| crystal | space group | system | experiment | theory | V/N [Å3/atom] |
|---|---|---|---|---|---|
| SnCu₂Co | Pmmn | - | - | PET-OMat-S (machine-learned potential) | 13.7 |
| strontium carbide-II | C2/c | uniaxial [001] strain of -1% | unstrained SrC2 (C2/c): volume = 19.25 Å³/atom (diffraction) | GGA-PBE | 19.6 |
| NbRuCo2 | Pmm2 | +1% uniaxial strain along [100] | - | PET-OMat-S (machine-learned potential) | 13.1 |
| Pd₂Ge | P6₃/mmc | - | - | PW91 | 15.4 |
| ordered In₀.₂₅Ga₀.₇₅N | Pm | uniaxial [010] strain of -1% | - | PET-OMAD-S (machine-learned potential) | 12.3 |
| Cr3Fe3Sn2 | P-6m2 | +2% uniaxial strain along [0001] | - | PET-OMat-S (machine-learned potential) | 14.2 |
| HfCoNiSi2 | I-4m2 | -1.2% biaxial strain in the (001) plane | - | GGA-PBEsol | 13.0 |
| TiWO5 | Pm | - | - | GGA-PBE | 12.3 |